Computed values

| formula | symmetry | functional | result | experiment |
|---|---|---|---|---|
| BiSeCl | #62 | r2SCAN+rVV10 | average volume per atom 27 A^3/atom | - |
| VO(PO4) | #12 | r2SCAN+rVV10 | average volume per atom 11 A^3/atom | VO(PO4) (Pnma): volume 11.87 Å³/atom (diffraction) |
| PrHg4Zn2 | #139 | r2SCAN | enthalpy of formation -0.2 eV per atom | - |
| La2O3Te | #9 | r2SCAN+rVV10 | average volume per atom 19 A^3/atom | - |